At the r²SCAN level, rhombohedral BiAlO3 (space group R3c) (+2.4% biaxial strain in the (11-20) plane) shows a strain energy of 10.26 meV/atom and an average in-plane stress (tensile positive) of 5.845 GPa.
At the r²SCAN+SOC level, Ta2PdAu3 (space group P4mm) shows an atomic volume of 16.8 Å3/atom.
At the GGA-PBEsol level, tetragonal Rb<sub>2</sub>PI<sub>5</sub> (space group I4mm, No. 107) shows a hole effective mass (harmonic mean over directions) of 1.253 m₀.
According to r²SCAN, monoclinic Ba<sub>3</sub>SrHf<sub>2</sub>Se<sub>6</sub>S<sub>2</sub> (space group C2, No. 5) has an electron band mass of 1.19 m₀.
At the HSE level, tetragonal ZrIn<sub>2</sub>Ga (space group I4/mmm, No. 139) (under 1.5 GPa pressure) shows a DOS within ~0.2 eV of E<sub>F</sub> of 0.256 states/eV per atom and a mean Fermi velocity ⟨v<sub>F</sub>⟩ of 8.475 10⁵ m/s.
At the SevenNet-0 (machine-learned potential) level, orthorhombic Zr<sub>6</sub>Cr<sub>3</sub>NiIr<sub>2</sub> (space group Cmmm, No. 65) (remark: without LO-TO splitting) shows an ω<sub>max</sub>(Γ) of 239 1/cm.
According to HSEsol+SOC, orthorhombic Cs<sub>2</sub>Li<sub>4</sub>AsSb (space group Pmm2, No. 25) has a computed band-gap energy of 1.24 eV.
According to rev-vdW-DF2, tetragonal AlPS<sub>4</sub> (aluminum thiophosphate) (space group I-4, No. 82) has an elastic constant C<sub>13</sub> of 28.00 GPa, an elastic constant C<sub>33</sub> of 46.81 GPa, an elastic constant C<sub>44</sub> of 32.16 GPa, a ν<sub>H</sub> of 0.237, a longitudinal sound speed in the polycrystalline material of 4.757 km s⁻¹ and a v<sub>t</sub> (polycrystal) of 2.794 km s⁻¹.
According to r²SCAN, Ca3PbF8 (space group Pm-3m) (-0.8% biaxial strain in the (001) plane) (remark: without LO-TO splitting) has an ω<sub>max</sub>(Γ) of 402 1/cm.
According to r²SCAN, cubic BaPbGe<sub>2</sub>O<sub>6</sub> (space group Fm-3m, No. 225) has a crystal density of 8.336 g/cc, a mean nearest-neighbour distance of 2.100 Å, a cell parameter a of 7.757 Å and an average distance from the Pb site to its 12 nearest neighbors of 2.742 Å.
According to DD-RSH-CAM, orthorhombic tridymite (silica) (space group C222<sub>1</sub>, No. 20) has a computed smallest direct gap of 11.02 eV. Experimentally, SiO2 (P42/mnm) has an optical gap of 8.75 eV (single crystal, 290 K, optical absorption threshold).
According to SCAN, orthorhombic Pt<sub>5</sub>Al<sub>3</sub> (space group Cmmm, No. 65) has a DOS within ~0.2 eV of E<sub>F</sub> of 0.302 states/eV per atom.
According to r²SCAN, orthorhombic Ag<sub>2</sub>InCl<sub>3</sub> (space group Immm, No. 71) has an average high-frequency dielectric constant of 4.576 and a direction-averaged n(0) of 2.139.
According to r²SCAN, trigonal PbAg<sub>2</sub>Se<sub>2</sub> (space group P-3m1, No. 164) has a lowest zone-center optical phonon frequency (negative if imaginary) of 42.48 1/cm.
At the r²SCAN level, monoclinic SrCuLaSe<sub>3</sub> (space group P2<sub>1</sub>/m, No. 11) shows an average distance from the La site to its 6 nearest neighbors of 3.003 Å.
According to PET-OMat-S (machine-learned potential), NbPtIr4 (space group F-43m) has an atomic volume of 16.1 Å3/atom.
At the MACE-MPA-0 (machine-learned potential) level, Y2Ir2Cu (space group Immm) (-3% uniaxial strain along [010]) (remark: without LO-TO splitting) shows an ω<sub>max</sub>(Γ) of 195 1/cm.
According to r²SCAN, tetragonal CdSiN<sub>2</sub> (space group I-42d, No. 122) (+2.4% (001) biaxial strain) (remark: without LO-TO splitting) has an ω<sub>max</sub>(Γ) of 909 1/cm.
According to r²SCAN, orthorhombic Nb<sub>4</sub>Co (space group Fmmm, No. 69) has a crystal density of 8.715 g/cc, a mean nearest-neighbour distance of 2.626 Å, a cell parameter a of 3.447 Å, a lattice parameter b of 4.344 Å, a lattice constant c of 21.91 Å and an average distance from the Co site to its 12 nearest neighbors of 2.718 Å.
At the MS0 level, cubic CaMgIn<sub>2</sub> (space group Fm-3m, No. 225) shows an atomic volume of 25.3 Å3/atom.
At the GGA-PBEsol level, rhombohedral MgNi (space group R-3m, No. 166) shows an atomic volume of 14.2 Å3/atom.
At the r²SCAN level, triclinic Au<sub>2</sub>ZnGeTe<sub>2</sub>Se<sub>2</sub> (space group P1, No. 1) shows a crystal density of 7.122 g/cc, a mean nearest-neighbour distance of 2.471 Å, a cell parameter a of 6.513 Å, a lattice parameter b of 6.585 Å, a lattice constant c of 6.681 Å and an average distance from the Au site to its 4 nearest neighbors of 2.858 Å.
According to GGA-PBEsol, trigonal Sc<sub>2</sub>O<sub>2</sub>Se (space group P-3m1, No. 164) has a static dielectric constant κ of 19.3.
According to GAM, orthorhombic Pt<sub>5</sub>Al (space group Cmmm, No. 65) has a computed band-gap energy of 0.00 eV.